compound & space group & system & method & remark & result & measured \\
\hline
Y2B & #166 & - & DFT (LDA) & - & lowest zone-center optical phonon frequency (negative if imaginary) 112.8 cm⁻¹ & - \\
CsRhS2 & R-3m & - & BLYP & doubtful: it includes the strain energy of another functional's geometry & heat of formation -0.78 eV per atom & - \\
Cu2CdSnSe3Te & #8 & (010) in-plane biaxial strain of -1.5% & DFT (PBEsol) & - & computed band gap Eg 0.00 eV & - \\
LiTa3O8 & Cm & - & optB86b-vdW & doubtful & direction-averaged hole mass mh (harmonic mean) 3.916 m_0 & - \\
SrZnAsI & #166 & - & PET-OMat-S+D3(BJ) (machine-learned potential) & without LO-TO splitting & highest Γ-point phonon frequency 204 cm⁻¹ & - \\
Si4GeC3 & P-43m & - & DFT (PBEsol) & - & atomic volume 12.6 A^3/atom & - \\
ZnRuAs & #129 & - & DFT (r2SCAN) & - & density of states N(E) averaged over approximately EF ± 0.2 eV 0.414 states/eV per atom; direction-averaged Drude plasma frequency 4.371 eV; Drude ħω_p (ab-plane component) 4.603 eV; Drude plasma energy ħω_p along the c axis 3.868 eV; product of resistivity and electron mean free path, averaged over directions 14.54 10⁻¹⁶ Ω m²; ρλ perpendicular to the c-axis 13.00 10⁻¹⁶ Ω m² & - \\
Ca3Al2Te6 & #146 & (0001) in-plane biaxial strain of -3% & DFT (PBEsol) & - & average electronic part of the relative permittivity 7.331; n_avg (long-wavelength limit, mean over directions) 2.708 & - \\
Mg3ZnO4 & Pmmm & - & DFT (PBEsol) & - & computed lowest direct bandgap 3.420 eV & - \\
In2Ga2SSe3 & R3m & - & DFT (LDA) & - & computed band gap Eg 0.28 eV & - \\
B2 AlRu & - & - & PET-OMAD-S (machine-learned potential) & - & Hill shear modulus 98.94 GPa; aggregate Young's modulus Y (VRH) 255.6 GPa; C11 299.8 GPa; C12 157.2 GPa; C44 123.2 GPa; frequency of the highest optical mode at Γ in the computed cell 340.0 cm⁻¹ & shear modulus = 106 GPa (polycrystal, experimental column of Table 8), Young's modulus = 267 GPa \\
zinc-blende beryllium telluride & - & - & PET-OMAD-S (machine-learned potential) & - & atomic volume 22.1 A^3/atom & - \\
BaMg2AuZn & #107 & - & DFT (r2SCAN) & - & heat of formation -0.40 eV per atom & - \\
TiMoNi & #69 & - & DFT (r2SCAN) & - & mass density 7.907 g/cc; avg. NN distance rNN 2.471 Å; lattice constant a 4.767 Å; unit-cell parameter b 8.259 Å; c 8.640 Å; average nearest-neighbor distance at the 15-coordinate Mo site 2.902 Å & - \\
Mg6NPAs2 & Fm-3m & - & GAM & - & bulk modulus K 62 GPa & - \\
Hg5Zn2Te7 & #119 & - & Stillinger-Weber (force field) & - & atomic volume 32.1 A^3/atom & - \\